crystal; symmetry; system; theory; remark; result; observed
CsPbBiF6; Ima2; -; DFT-HSE06; -; theoretical min. direct gap 4.97 eV; -
BaEr2CoO5; #71; -; r2SCAN+U; 4f moments left out; magnetic moment per atom 0.00 μB/atom; -
NaBO2; #36; -; r2SCAN+rVV10; -; theoretical E_gap 4.78 eV; -
hexagonal WC; P-6m2; -; DFT-r2SCAN; -; magnetic moment per atom 0.00 μB/atom; -
CsKVF7; #59; -; r2SCAN+U; -; "calculated density 3.37 g/cm3; formation energy ΔE_cp relative to the most competing phases 48 meV atom⁻¹"; -
K2CoVO4(OH); #4; -; r2SCAN+U; -; V/N 15.9 Å³/atom; -
double perovskite Sr2CoFeO6; #225; -; DFT-r2SCAN; -; V/N 11.1 Å³/atom; -
FeRhIr; #99; -; DFT-r2SCAN; -; "largest site-resolved magnetic moment 3.15 μ_B; saturation magnetisation μ_0M_s 0.00 T; magnitude of the spin polarization at the Fermi level 0.0 %; energy advantage of parallel spin alignment over the best alternative arrangement -184 meV per magnetic atom"; -
MnFeB2; #26; -; DFT-r2SCAN; -; "largest site-resolved magnetic moment 2.45 μ_B; saturation magnetisation μ_0M_s 1.53 T; magnitude of the spin polarization at the Fermi level 11 %; energy advantage of parallel spin alignment over the best alternative arrangement 56 meV per magnetic atom"; MnFeB2 (alloy, Pnma): saturation moment per atom 0.6816 μB (magnetometry)
CaMg2; #191; non-spin-polarized; DFT-PBE; -; V/N 29.0 Å³/atom; CaMg2 (P63/mmc): volume 28.62 Å³/atom (diffraction)
BiC6F3; #1; -; a learned potential, on a structure that the potential relaxed and DFT didn't; -; "MLIP-relaxed volume (no DFT relaxation) 11.42 Å³/atom; formation energy from a machine-learning potential on its own relaxed structure without DFT relaxation -0.914 eV/atom; machine-learned force field energy above the hull of competing phases (MLFF-optimised geometry, not optimised by DFT) 36 meV atom⁻¹"; -
ellisite (Tl3AsS3); -; -; DFT-HSE06; -; theoretical E_gap 1.54 eV; -